Calculated properties

Compound  Symmetry  Case  Functional  Remark  Result  measured
layered hexagonal (held flat) AlN with Zn on 8.33% of the cation sites and Sn on 8.33% of the cation sites  -  stress-free, one quasi-random Al40Zn4Sn4N48 cell  LDA  not checked against measurements  energy relative to the wurtzite phase 231.8 meV per formula unit  -
bare wurtzite ZnO(10-10)  -  ordered monolayer of the carboxylic acid C12H25NO2 (R-COOH → RCOO* + H*, R = 11-aminoundecyl, H* on a surface anion), 4.47 molecules per nm², 3 per cell  rev-vdW-DF2  not checked against measurements  reaction energy per molecule (from the uncoated surface and the gas, negative if favourable) -2.90 eV; reaction energy per area (from the uncoated surface and the gas, negative if favourable) -13.0 eV/nm²  -
NbP  I4₁md, No. 109  NbAs prototype  PBEsol  -  lattice constant a 3.322 Å; lattice constant c 11.289 Å  a = 3.334, c = 11.373 Å (single crystal, single-crystal X-ray diffraction)
cubic Y₂O₃  -  Fe_Y defect, charge +1, spin 2, on the Y site with 6 O at a mean 2.28 Å, about Ci symmetry, nucleus: Y with 6 O at 2.25 to 2.43 Å, 3.48 Å from the atom with the most spin, mean of 2 alike  r²SCAN on HSE06 geometries  -  net spin on the atom (in its Voronoi cell) 0.003 electrons  -
GaSb  F4̄3m, No. 216  stretched along [111] with all other stress components relaxed to a constant 2 GPa hydrostatic tension, stress and strain in excess of their hydrostatic values  r²SCAN  -  stiffness of the softest long-wavelength acoustic wave (at 12.5% tensile strain) 12.8 GPa  -
amorphous 3:2:1 indium-gallium-zinc oxide  -  O atom (bonded to 2 Ga and 2 Zn; 2.71 Å from the defect) at interstitial H (charge +1; as a hydroxyl; nearest metals Ga at 2.2 Å, Ga at 2.4 Å, Zn at 2.5 Å, In at 3.0 Å and In at 3.0 Å)  HSE06 on r²SCAN geometries  such values missed their lab check; a learned potential made the glass  quadrupole coupling C_Q of ¹⁷O 3.65 MHz  -
c-Si  -  Pt_Si-S_Si pair, spin magnetic moments of 1 and 0 μB in charge states -1 and -2, respectively, metastable in charge state -1  r²SCAN  it has rearranged away from the named sites; one charge is never the lowest (negative U); from an extrapolated curve; such barriers missed their lab check, and real ones can be far lower  classical capture barrier from the configuration-coordinate curves (electron capture at charge -1) 0.25 eV; Marcus capture barrier (electron capture at charge -1) 0.58 eV; classical capture barrier from the configuration-coordinate curves (hole capture at charge -2) 0.06 eV; Marcus capture barrier (hole capture at charge -2) 0.03 eV  -
Ge-O bond scission in GeF₃-OSi(OH)₃ (Ge silicate cluster model) by aqueous HF in the presence of H₃O⁺  -  cluster + 3 explicit waters, 1 mol dm⁻³ etchant as a preassociated complex, alternative path no. 2, associative  LC-ωPBE-D3(BJ)/SMD//B3LYP-D4  this method missed its lab check; rough, as a constrained structure stands in for a saddle  Gibbs energy barrier at 25 °C (largest rise from the reactants or any minimum reached first) 37.7 kJ/mol  -
amorphous In-Ga mixed oxide with a molar In-to-Ga ratio of 1:5  -  Ga atom (bonded to 4 O; 3.75 Å from the defect) at interstitial H (charge -1; as H on metal; nearest metals Ga at 1.6 Å, Ga at 2.3 Å, Ga at 2.4 Å, Ga at 2.8 Å and Ga at 3.0 Å)  LAK on r²SCAN geometries  such values missed their lab check; a learned potential made the glass; usually not the lowest form at this charge  quadrupole coupling C_Q of ⁷¹Ga -20.9 MHz  -
am-Ga₂O₃  -  O atom (bonded to 3 Ga; 3.42 Å from the defect) at interstitial H (charge +1; as a hydroxyl; nearest metals Ga at 2.4 Å, Ga at 2.7 Å, Ga at 3.1 Å, Ga at 3.3 Å and Ga at 3.3 Å)  r²SCAN  not checked against measurements; a learned potential made the glass; without the cell's charged background, about 0.2 eV higher per unit of positive charge; with the core hole its sign may differ  initial-state O 1s binding-energy shift (relative to its element's mean in the defect-free film) 0.40 eV; initial-state O 1s binding-energy shift (relative to the same atom without the defect) 0.04 eV  -
monoclinic HfO2  P21/c  Ba on Hf's site  r²SCAN  this charge state isn't settled  displacement of the Ba atom from the lattice site (charge +2) 0.71 Å; displacement of the Ba atom from the lattice site (charge 0) 0.53 Å  -
LaAlO₃ in non-crystalline form  -  reaction Al-O + CH3OH → Al-OCH3 + H-O of one molecule with one Al-O bond, at one 1.78 Å bond picked for a low transition state and for a low product, with the attacked Al bonded to 4 O, and the leaving O to 3 Al and 1 La at angles of 91°, 92° and 175° to the bond  transition-state theory on r²SCAN+rVV10  not checked against measurements; a learned potential made the glass; other bonds change too; the attacked bond doesn't fully break; no tunnelling or back reaction  log10 of the prefactor in s⁻¹ (including the zero-point term, 25 °C) 14.3; log10 of the prefactor in s⁻¹ (including the zero-point term, 400 °C) 13.6; log10 of the prefactor in s⁻¹ (including the zero-point term, 900 °C) 13.5  -
RhSi  Pnma, No. 62  migration of the Ar interstitial, Ar on the Si site with that Si atom displaced, slowest direction, along [100]  r²SCAN+rVV10 + harmonic transition-state theory on rescaled r²SCAN geometries and vibrations  not checked against measurements; the small cell strains the interstitial, raising its energy; the small cell strains the saddle, raising its energy; one saddle of the network is mostly a move of host atoms, with an assumed prefactor; a lower path may have been missed; most of the impurity would be trapped at vacancies, so a measured diffusivity would be lower  log10 of the diffusivity in m²/s (100 °C) -30.2; log10 of the diffusivity in m²/s (400 °C) -19.5; log10 of the diffusivity in m²/s (800 °C) -14.6; activation energy of diffusion (Arrhenius slope at 400 °C) 1.77 eV; log10 of the diffusion prefactor D0 in m²/s (400 °C) -6.2  -
rutile TiO2  P42/mnm  Re on Ti's site, net spin 3 μB at charge 0 and 4 μB at charge -1  DD-r²SCAN + one-dimensional multiphonon theory with HSE06 coupling  the spin is unsure; depends on the cell's size; from an extrapolated curve; such values missed their lab check badly, and real capture can be far faster  direct multiphonon capture cross-section at 300 K (electron capture at charge 0) 4.7e-16 cm²  -
loss of neutral SbH₂ on electron ionization of gaseous SbH₂(NiPr₂) to leave a rearranged NiPr₂⁺ cation and 2 free electrons  -  -  CCSD(T)//ωB97X-D3(BJ)  not checked against measurements  thermochemical threshold energy at 0 K 6.67 eV  -
Ni  Fm3̄m, No. 225  In_Ni-V_Ni pair, minimum-energy geometry along the jump path  RPBE  -  local moment on the solute -0.1 μB; change in the total moment from the defect -2.8 μB  -